First-principles data

DFT (PBEsol) run on Sc4CS3 (I4/mmm) finished: density of states within about 0.2 eV of the Fermi level = 0.336 states/eV per atom, shear modulus (Hill average) = 81.09 GPa, Young's modulus (Hill average) = 197.1 GPa, elastic constant C11 = 286.6 GPa, elastic constant C12 = 35.80 GPa, elastic constant C13 = 38.56 GPa
hybrid DFT (HSE06) run on ScAlN2 (Pmm2), neutral Al vacancy (site 1 of 3), 48-atom cell finished: calculated widest gap near the Fermi level = 1.907 eV, calculated gap between filled and empty levels = 0.000 eV
hybrid DFT (HSE06) run on lanthanum gallium telluride La5GaTe8 (I-4), Ca on the La site (Ca(La)) (site 2 of 2), 1 of 10 replaced finished: calculated widest gap near the Fermi level = 0.828 eV, calculated gap between filled and empty levels = 0.000 eV
SOGGA run on intermetallic ScHf3Zn8 (P3m1), neutral vacancy on the Hf sublattice (V(Hf)) (next to 4 Hf and 12 Zn), 36-atom cell, μi = μi(pure element) (remark: doubtful: it includes the strain energy of another functional's geometry) finished: formation energy = 2.30 eV
MACE-MPA-0 (machine-learned potential) run on scandium(III) telluride (P-1), neutral vacancy on the Te sublattice (V(Te)) (site 1 of 6), 40-atom supercell, Sc-rich conditions finished: formation energy = 0.24 eV
AM05 run on hafnium nickel phosphide HfNiP (Pnma), neutral vacancy on the Ni sublattice (V(Ni)), 24-atom cell, μi = μi(pure element) (remark: doubtful: it includes the strain energy of another functional's geometry) finished: formation energy = 1.38 eV
DFT (PBEsol) run on silver cadmium indium sulfide AgCd2InS4 (I-42m) finished: calculated widest gap near the Fermi level = 0.576 eV, calculated gap between filled and empty levels = 0.576 eV
SOGGA run on calcium platinum palladium silicide Ca2PtPd3Si4 (C222), Bi on the Si site (Bi(Si)) (site 3 of 3), 1 of 12 replaced finished: density of states within about 0.4 eV of the Fermi level = 0.434 states/eV per atom
DFT (r2SCAN) run on M'-type yttrium tantalate, Sc on the Y site (Sc(Y)), 1 of 4 replaced finished: calculated widest gap near the Fermi level = 4.615 eV, calculated gap between filled and empty levels = 4.615 eV; vs experiment: YTaO4 (P2/c): optical gap = 5.1 eV (at an unstated temperature, from absorption and luminescence, on a powder)
DFT (PBEsol) run on barium scandium copper selenide BaScCuSe3 (Cmcm) finished: hole mass (harmonic mean over directions) = 0.378 m_e
DFT-LDA run on ordered HfSe1.4Te0.6 (P3m1) finished: density of states within about 0.4 eV of the Fermi level = 0.233 states/eV per atom
DFT-LDA run on InGa4AsSb4 (R3m), (11-20) surface, 6.5 Å film (remark: doubtful: it includes the strain energy of another functional's geometry) finished: surface energy = 0.63 J/m2
r2SCAN+rVV10 run on manganese(II) hexafluorotitanate (Fm-3m) finished: largest spin moment on one atom = 4.392 μB
hybrid DFT (HSE06) run on platinum bismuth selenide PtBi2Se (R-3m), Cl on the Se site (Cl(Se)), 1 of 7 replaced (remark: doubtful) finished: substitution energy = -0.79 eV
DFT (PBEsol) run on Co6Pt2Ni (C2/m) finished: mean distance from Pt to its 12 nearest neighbours = 2.570 Å
MACE-MPA-0 (machine-learned potential) run on intermetallic Ni2ZnSn3Pb (Cm) finished: formation energy = -0.10 eV/atom